Simulation summary

LDA run on triclinic ZnScInSSe3 (#1) finished: mean atomic volume = 25.0 Å^3/atom
r2SCAN run on Pd3In (P63/mmc) finished: mean atomic volume = 16.0 Å^3/atom
r2SCAN run on Ca5TeSe4 (Immm) finished: mean atomic volume = 27.4 Å^3/atom
revTPSS run on trigonal Ba2ZnH6 (#164) finished: mean atomic volume = 13.1 Å^3/atom
r2SCAN run on trigonal Ba3CaFe2Se9 (#156) (remark: not the ground state) finished: mean atomic volume = 28.2 Å^3/atom
PBEsol run on K2NaLiTe2 (P-4m2) finished: mean atomic volume = 31.6 Å^3/atom
HSE06 run on Ga3Al2N4P (R3m), -0.5% biaxial strain in the (10-10) plane finished: mean atomic volume = 12.4 Å^3/atom
r2SCAN run on Zr6CSb (R-3) finished: mean atomic volume = 21.0 Å^3/atom
HSE06 run on cubic Au4Si (#229) finished: mean atomic volume = 19.5 Å^3/atom
PET-OMat-S (machine-learned potential) run on tetragonal MgCd2HgS4 (#121) finished: mean atomic volume = 25.5 Å^3/atom
r²SCAN-L run on La3AlO (Pm-3m) finished: mean atomic volume = 25.5 Å^3/atom
vdW-DF2 run on cubic antiperovskite Ba3SnN finished: mean atomic volume = 36.5 Å^3/atom
PBEsol run on CuAu-ordered copper indium ditelluride finished: mean atomic volume = 29.7 Å^3/atom [expt.: CuInTe2 (I-42d): volume 29.33 Å³/atom (diffraction)]
BLYP+D3(BJ) run on tetragonal Zn3S2Se (#119) finished: mean atomic volume = 21.0 Å^3/atom
HISS+SOC run on tetragonal AgIn3Sb2Te2 (#115) finished: mean atomic volume = 34.1 Å^3/atom
r2SCAN run on trigonal BeCd2S3 (#156) finished: mean atomic volume = 21.6 Å^3/atom